First-principles data

Task: estimate the DFT (PBEsol) result for Co2SiGe (P4/mmm).
Answer: magnetization M 0.30 μB/atom

Q: What does DFT-LDA give for LiGaO2 (P4mm)?
A: The mean atomic volume is 12.0 Å3/atom.
In experiments on LiGaO2 (Pna21), the volume is 10.75 Å³/atom (diffraction).

Task: estimate the HSE06@PBE result for a two-dimensional structure of HfSSe.
Answer: E_vac − E_CBM 4.74 eV

Task: estimate the r2SCAN+SOC result for VW3 (Cmmm).
Answer: mean atomic volume 15.3 Å3/atom

Q: What does SevenNet-l3i5 (machine-learned potential) give for PrPtGa3 (I-4m2)?
A: The E_f is -0.73 eV per atom.

Task: estimate the r2SCAN+D4 result for CuGaO2 (P4mm).
Answer: calculated energy gap 0.00 eV
In the lab, CuGaO2 (phase not stated) shows an optical gap of 3.6 eV (direct absorption edge, at F and L points).

Q: What does PBE+U give for Gd2Fe15Pt2B3 (R-3m)?
A: The magnetization M is 0.74 μB/atom.

Task: estimate the r2SCAN meta-GGA result for Ni4SeTe3 (P-6m2).
Answer: calculated energy gap 0.00 eV

Task: estimate the DFT-LDA result for LiSbO2 (P4mm) (-0.8% uniaxial strain along [110]).
Answer: mean atomic volume 13.9 Å3/atom

Task: estimate the DFT-LDA result for NiCoO2 (R-3m) (with the lattice vectors of PtCoO2).
Answer: average Fermi velocity 1.622 10⁵ m/s and maximum local spin moment 0.001 Bohr magnetons

Task: estimate the DFT (PBE) result for PtPdSi2 (Pmc21) (under uniaxial strain of +1.5% in the [010] direction).
Answer: density of states N(E) averaged over approximately EF ± 0.2 eV 0.258 states/eV per atom, E(ε) − E(0) 1.666 meV atom⁻¹ and applied uniaxial stress (σ > 0 for tension) 2.418 GPa

Task: estimate the HSE06 hybrid DFT result for GaAlPBi (Pmm2).
Answer: calculated energy gap 0.37 eV